formula	space group	case	expt.	method	volume per atom [Å^3/atom]
In3GaN3Sb	Cm	-	-	DFT (r2SCAN)	19.7
KBaYWO6	F-43m	-	-	PET-OMAD-S (machine-learned potential)	14.3
Hf2ZrS2Se4	C2/m	-	-	rVV10	24.9
cubic antiperovskite Ca3SnO	-	+1.5% biaxial strain in the (111) plane	unstrained Ca3SnO (Pm-3m): volume = 22.59 Å³/atom (diffraction)	CHGNet 0.3.0 (machine-learned potential)	23.3
Y2AgAl7	P-4m2	-	-	OFR2	19.3
LaNi2Al3	P6/mmm	-	LaNi2Al3 (Cmcm): volume = 17.06 Å³/atom (diffraction)	DFT (r2SCAN)	16.8
LiCaCoH6	F-43m	+1% biaxial strain in the (110) plane	-	MACE-MPA-0 (machine-learned potential)	8.8
Mg2V4CN	P-3m1	-	-	optB86b-vdW	13.0
WTiC2	P-6	-	-	HSE03	11.1
Y5Ta2O12	C2/m	-	-	hybrid DFT (HSE06)	13.3
CaLa2Ga3	P4/mmm	-	-	OFR2	25.1
SrGa3Al4	P4/mmm	-	-	r²SCAN+D4	19.9
MnP-type VS	-	-	volume = 14.11 Å³/atom (diffraction)	DFT (r2SCAN)	13.5
Al3GaN2As2	Cmm2	-	-	N12	15.3
AlNO4	I-4	-	-	DFT (PBEsol)	10.9
KInO2	P63/mmc	-	-	hybrid DFT (HSE06)	14.5
Ti2GeN	P63/mmc	-	-	DFT (PBEsol)	12.5
Sn2Pb2S3Se	Pmmm	-	-	WC	25.9
K2In2As2O	C2/m	-	-	DFT (PBEsol)	25.4
Ta3NbAsP3	Cm	-	-	SOGGA	15.7
Hg3Se2Cl2	I213	-	volume = 26.56 Å³/atom (diffraction)	DFT (PBEsol)	26.7
Zn7P	Fm-3m	-	-	DFT (r2SCAN)	14.5
In3GaAsN2Sb	Cm	-	-	DFT (r2SCAN)	21.2
B1 CrC	-	-1.6% biaxial strain in the (110) plane	-	optB88-vdW	8.6
PbSi3CGe3	Pmm2	-	-	GFN1-xTB (tight binding)	21.4
BaZnGe	P-6m2	-	BaZnGe (P63/mmc): volume = 27.68 Å³/atom (diffraction)	PET-OMat-S (machine-learned potential)	28.3
RbCuS	P63/mmc	-	-	HSE03	23.8
TiGeO4	I-4m2	+2% biaxial strain in the (001) plane	-	DFT (PBEsol)	11.3
Sc2Se	P63/mmc	-	-	DFT (r2SCAN)	22.9
Ag2H6P2IBr	Pm	-	-	DFT (PBEsol)	17.3
InGaAl3As5	Imm2	-	-	DFT (PBEsol)	23.8
WMo2Cr	F-43m	-2.25% biaxial strain in the (001) plane	-	DFT (r2SCAN)	14.2